crystal & space group & case & theory & remark & result & experiment \\
\hline
AlB2-type niobium diboride & P6/mmm & +2% uniaxial deformation along [11$\bar{2}$0] & LDA & - & density of states within about 0.2 eV of the Fermi level 0.330 states/eV per atom; mean Fermi velocity 8.191 10⁵ m/s & - \\
AlB2-type VB2 & P6/mmm & - & PBEsol & - & density of states within about 0.2 eV of the Fermi level 0.391 states/eV per atom; mean Fermi velocity 5.075 10⁵ m/s; shear modulus (Hill average) 256.6 GPa; Young's modulus (Hill average) 599.1 GPa; elastic constant C11 712.4 GPa; elastic constant C12 125.5 GPa & Young's modulus = 510 GPa \\
WGeSi & P4/nmm & - & r²SCAN & - & density of states within about 0.2 eV of the Fermi level 0.109 states/eV per atom; shear modulus (Hill average) 179.3 GPa; Young's modulus (Hill average) 417.9 GPa; elastic constant C11 403.5 GPa; elastic constant C12 115.8 GPa; elastic constant C13 93.32 GPa & - \\
body-centered tetragonal indium & - & +2% uniaxial deformation along [100] & AM05 & - & density of states within about 0.2 eV of the Fermi level 0.441 states/eV per atom; mean Fermi velocity 15.27 10⁵ m/s; Drude plasma energy (mean over directions) 10.81 eV; resistivity times mean free path, ρλ (mean over directions) 6.910 10⁻¹⁶ Ω m²; uniaxial stress, positive in tension -0.041 GPa & unstrained In (I4/mmm): plasma energy = 10.9 eV (unrestricted Drude plus two-Lorentz fit) \\
Ti$_2$InC MAX phase & - & - & PBEsol & - & density of states within about 0.2 eV of the Fermi level 0.303 states/eV per atom & - \\
gray antimony (Sb) & - & at 2 gigapascals & PBEsol & doubtful & density of states within about 0.2 eV of the Fermi level 0.112 states/eV per atom; Drude plasma energy (mean over directions) 3.031 eV; Drude plasma energy (in the basal plane) 3.393 eV; resistivity times mean free path, ρλ (mean over directions) 55.03 10⁻¹⁶ Ω m²; resistivity times mean free path, ρλ (in the basal plane) 46.29 10⁻¹⁶ Ω m²; resistivity times mean free path, ρλ (along c) 88.42 10⁻¹⁶ Ω m² & - \\
B$_3$N$_2$Sb & I$\bar{4}$m2 & - & LDA & - & density of states within about 0.2 eV of the Fermi level 0.193 states/eV per atom & - \\
ZrWN & P4/nmm & - & r²SCAN & - & density of states within about 0.2 eV of the Fermi level 0.889 states/eV per atom & - \\